* rhombohedral Mn2Pd4InSn (R-3m, no. 166), neutral Sn-on-Pd antisite defect (SnPd) (next to 1 In, 4 Mn and 3 Sn), 32-atom cell, chemical potentials of the pure elements: r²SCAN (remark: doubtful: it includes the strain energy of another functional's geometry) formation energy E_f 2.79 eV
* SrY2O4 (Cmcm), Na substituting for Sr, 1 in 4: HSE06 theoretical largest gap near EF 4.339 eV, theoretical HOMO-LUMO energy gap ΔEHL 0.000 eV, net spin magnetisation per cell 1 Bohr magnetons, largest single-site spin moment (m_max) 0.189 Bohr magnetons [experiment: undoped SrY2O4 (Pnma): band gap = 6.1 eV (vacuum-ultraviolet reflectance)]
* monoclinic Cs2NH5 (Cm, no. 8): PET-MAD-S 1.6 (machine-learned potential) average volume per atom 20.3 Å³/atom
* PdNi2Si2 (P4/mbm): PBEsol average volume per atom 11.8 Å³/atom
* orthorhombic Ba2PbSrO4 (Cmmm, no. 65): HSE06 E_f -2.15 eV per atom
* rhombohedral Fe6Co(0001) slab (R-3m, no. 166), film 5.7 angstroms in thickness: r²SCAN electron work function 3.80 eV
* tetragonal MgHfBi(100) slab (P4/nmm, no. 129), film 10.8 angstroms in thickness: optB88-vdW (remark: doubtful: it includes the strain energy of another functional's geometry) surface energy per unit area 1.12 J/m²
* orthorhombic Sr2CaSe3 (Cmcm, no. 63): r²SCAN0 theoretical band gap 3.56 eV